compound & space group & system & method & remark & result & measured \\
\hline
In3GaAl2N6 & P3m1 & -2% uniaxial strain along [0001] & HSE06@PBE & - & calculated smallest direct gap 1.336 eV & - \\
NiAl$_{2}$B$_{6}$ & C2/m & - & MACE-MPA-0 (machine-learned potential) & without LO-TO splitting & highest zone-center phonon frequency 704 cm-1 & - \\
PbAl$_{2}$TiO$_{6}$ & P4/mmm & P = 10 GPa & DFT-PBE & doubtful & mean electron effective mass 1.14 m_e & - \\
ZrTiO4 & P-4m2 & - & r2SCAN+rVV10 & - & calculated smallest direct gap 2.867 eV & ZrTiO4 (alloy, Pbcn): band gap 3.65 eV (diffuse reflectance at room temperature) \\
MgCdZn2O4 & P1 & P1 order with 73% unlike pairs & DFT-PBE & - & hole mass (harmonic mean over directions) 0.646 m_e; energy relative to the Cm order -11.20 meV/atom & - \\
Cd$_{2}$MnVO$_{6}$ & Cmcm & - & DFT-r2SCAN & - & net magnetic moment 0.00 μB/atom & - \\
ZrTiTe$_{4}$ & - & 2D slab, strained +1.5% along both in-plane axes & DFT-PBEsol & - & energy relative to the unstrained cell 2.717 meV/atom; mean in-plane stress, positive in tension 0.847 N/m & - \\
HfZrO4 & C2/m & - & DFT-PBE & - & lowest optical phonon at the zone centre (negative if imaginary) 67.63 cm⁻¹ & - \\